crystal & symmetry & case & theory & remark & result & expt. \\
\hline
trigonal HfZr$_{2}$O$_{6}$ & P$\bar{3}$m1, no. 164 & 4 GPa & optB86b-vdW & - & hole eff. mass (directional harmonic avg.) 0.714 m_0 & - \\
trigonal MgGeN$_{2}$ & P3m1, no. 156 & - & TPSS & doubtful: the gap is so narrow that the bands may be inverted & hole eff. mass (directional harmonic avg.) 0.333 m_0 & - \\
cubic Y$_{4}$Sb$_{2}$S$_{3}$ & P$\bar{4}$3m, no. 215 & - & r2SCAN meta-GGA & doubtful: the gap is so narrow that the bands may be inverted & hole eff. mass (directional harmonic avg.) 0.140 m_0 & - \\
rhombohedral ordered GaAl$_{0.5}$In$_{0.5}$O$_{3}$ & R3, no. 146 & 4 GPa & GGA-PBEsol & - & hole eff. mass (directional harmonic avg.) 1.706 m_0 & - \\
cubic InP & F$\bar{4}$3m, no. 216 & uniaxial strain ∥ [110]: -0.75% & RPBE & - & hole eff. mass (directional harmonic avg.) 0.126 m_0 & unstrained InP (F-43m): hole mass = 0.4 m_e (298 K) \\
trigonal ordered Ga$_{0.5}$Al$_{0.5}$N & P3m1, no. 156 & uniaxially strained by +2% along [0001], zero transverse strain & PBE+D3(BJ) & - & hole eff. mass (directional harmonic avg.) 0.588 m_0 & - \\
PbZnO2 & P4mm & +1.2% uniaxial strain along [110] & DFT-LDA & doubtful & hole eff. mass (directional harmonic avg.) 0.838 m_0 & - \\
alpha-NaCoO$_{2}$ & - & 5 GPa & revPBE & - & hole eff. mass (directional harmonic avg.) 3.755 m_0 & - \\
trigonal SiC & P3m1, no. 156 & uniaxial strain ∥ [0001]: +1% & GGA-PBEsol & - & hole eff. mass (directional harmonic avg.) 0.615 m_0; energy relative to the unstrained structure 1.729 meV/atom; uniaxial stress σ (positive in tension) 5.324 GPa & unstrained SiC (α, hexagonal, P63mc): hole mass = 1 m_e \\
WSSe & Cm & +3% uniaxial strain along [010] & PBE+D3(BJ) & - & hole eff. mass (directional harmonic avg.) 0.686 m_0; energy relative to the unstrained structure 10.17 meV/atom; uniaxial stress σ (positive in tension) 5.610 GPa & - \\
tetragonal PbSrZr$_{2}$O$_{6}$ & P4/mmm, no. 123 & - & SCAN & doubtful & hole eff. mass (directional harmonic avg.) 1.509 m_0 & - \\
hexagonal ordered Sn$_{0.5}$Si$_{0.5}$O$_{2}$ & P6$_{3}$, no. 173 & - & GGA-PBE & - & hole eff. mass (directional harmonic avg.) 3.106 m_0 & - \\
orthorhombic Ga$_{2}$AlP$_{2}$Sb & Imm2, no. 44 & - & GGA-PBEsol & - & hole eff. mass (directional harmonic avg.) 0.184 m_0 & - \\
Li4AsH & I41/a & - & GGA-PBEsol & - & hole eff. mass (directional harmonic avg.) 0.984 m_0 & - \\
orthorhombic CsPbBr$_{3}$ & Pnma, no. 62 & uniaxially strained by +2% along [100], zero transverse strain & GGA-PBEsol & - & hole eff. mass (directional harmonic avg.) 1.482 m_0; energy relative to the unstrained structure 0.713 meV/atom; uniaxial stress σ (positive in tension) 0.339 GPa & unstrained CsPbBr3 (Pnma): hole mass = 0.26 m_e (angle-resolved photoelectron spectroscopy) \\
monoclinic ordered Hf$_{0.5}$Zr$_{0.5}$O$_{2}$ & Pc, no. 7 & 7.5 GPa & GGA-PBE & doubtful & hole eff. mass (directional harmonic avg.) 3.082 m_0 & - \\
zinc-blende CdS & F-43m & -3% biaxial strain in the (111) plane & TPSS & - & hole eff. mass (directional harmonic avg.) 0.336 m_0; energy relative to the unstrained structure 13.78 meV/atom; average in-plane normal stress (+ tensile, − compressive) -2.825 GPa & unstrained CdS (P63mc): hole mass = 0.8 m_e (density-of-states) \\
rhombohedral NiO & R$\bar{3}$m, no. 166 & uniaxial strain ∥ [0001]: -2.4% & GGA-PBEsol & - & hole eff. mass (directional harmonic avg.) 0.856 m_0; largest atomic spin magnetic moment 1.261 Bohr magnetons; energy relative to the unstrained structure 2.402 meV/atom; uniaxial stress σ (positive in tension) -3.523 GPa & unstrained NiO (NaCl type, rhombohedrally distorted, R-3m): ordered moment = 1.8 μB (for Ni); unstrained NiO (rocksalt, Fm-3m): hole mass = 6 m_e \\
trigonal SnPtS$_{4}$ & P$\bar{3}$m1, no. 164 & - & PBE+D3(BJ) & - & hole eff. mass (directional harmonic avg.) 1.398 m_0 & - \\
monoclinic ordered MoSe$_{1.75}$Te$_{0.25}$ & Pm, no. 6 & under biaxial strain of +4.5% in the (001) plane, other dimensions fixed & GFN1-xTB (tight binding) & doubtful: it relaxed to a cell whose proportions differ from the given one's by over 8% & hole eff. mass (directional harmonic avg.) 1.306 m_0; energy relative to the unstrained structure 34.99 meV/atom; average in-plane normal stress (+ tensile, − compressive) 5.702 GPa & - \\
tetragonal ordered BaZr$_{0.5}$Ti$_{0.5}$O$_{3}$ & P4/mmm, no. 123 & uniaxial strain ∥ [001]: +0.5% & GGA-PBEsol & doubtful & hole eff. mass (directional harmonic avg.) 1.160 m_0 & - \\
LaBiAl2O6 & P42/mcm & -1% biaxial strain in the (001) plane & GGA-PBEsol & - & hole eff. mass (directional harmonic avg.) 0.732 m_0; energy relative to the unstrained structure 2.578 meV/atom; average in-plane normal stress (+ tensile, − compressive) -3.590 GPa & - \\
rhombohedral CuInC$_{2}$O$_{6}$ & R$\bar{3}$, no. 148 & - & GGA-PBEsol & doubtful: the gap is so narrow that the bands may be inverted & hole eff. mass (directional harmonic avg.) 5.627 m_0 & - \\
monoclinic Sb$_{2}$O$_{5}$ & P2$_{1}$/c, no. 14 & under biaxial strain of -0.8% in the (100) plane & r2SCAN meta-GGA & doubtful & hole eff. mass (directional harmonic avg.) 1.261 m_0 & - \\